We ran MACE-MPA-0 (machine-learned potential) on scheelite hafnium germanate and found that its V/N is 11 Å3/atom. Experimentally, HfGeO4 (I41/a) has a volume of 10.34 Å³/atom (diffraction). We ran optB88-vdW on iron at the vanadium position in 1T-vanadium disulfide (25% Fe doping) and found that its density of electronic states g(E) within roughly 0.4 eV on either side of the Fermi level is 0.506 states/eV per atom, its spin polarization around the Fermi energy is 8.79 %, its net spin magnetization integrated over the cell is 0.474 μ_B and its maximum spin magnetic moment on a single atom is 0.227 μ_B. We ran PET-OMat-S (machine-learned potential) on Pt3Bi4Te2 (space group P31m) and found that its incompressibility is 27 GPa. When the (0 1 0) WScO$_4$ surface (space group Cmmm) (thickness t = 13.9 Å) is calculated with DFT (r2SCAN), the workfunction is 4.3 eV. When the (001) surface of FeCoNi (space group Pnma) (11.2 Å film) is calculated with DFT (r2SCAN), the calculated bandgap energy is 0.0 eV. We ran DFT (PBEsol) on AlNi$_5$ (space group P-62m) and found that its ΔH$_f$ is -0.3 eV atom⁻¹. When a neutral silicon self-interstitial in Al$_4$PtSi (space group R-3m) (supercell of 24 atoms) is calculated with HISS (remark: doubtful), the density of electronic states g(E) within roughly 0.4 eV on either side of the Fermi level is 0.199 states/eV per atom. When a freestanding sheet of MoMgF$_6$ (space group C2/m) (2 layers thick) is calculated with HSE03, the calculated bandgap energy is 2.0 eV. We ran DFT (PBEsol) on hydrogen at the oxygen position in ferroelectric LN (space group R3c) (substitution level 1/24) (remark: doubtful) and found that its net spin magnetization integrated over the cell is 0.093 μ_B and its maximum spin magnetic moment on a single atom is 0.019 μ_B. When the (1 1 0) Fe$_4$VTi$_3$ surface (space group P4/mmm) (thickness t = 10.2 Å) is calculated with DFT (PBEsol), the surface energy σ is 2.7 J m-2. When a neutral oxygen self-interstitial in ordered Sn$_{0.75}$Ge$_{0.25}$O$_2$ (space group Cm) (supercell of 36 atoms) is calculated with r²SCAN+D3(BJ), the calculated largest spacing between adjacent energy levels near the Fermi level is 2.660 eV and the calculated highest occupied to lowest unoccupied eigenvalue gap is 2.660 eV. We ran M06-SX on zirconium at the palladium position in pyrite-type palladium pernitride (substitution level 1/16) and found that its calculated highest occupied to lowest unoccupied eigenvalue gap is 0.000 eV.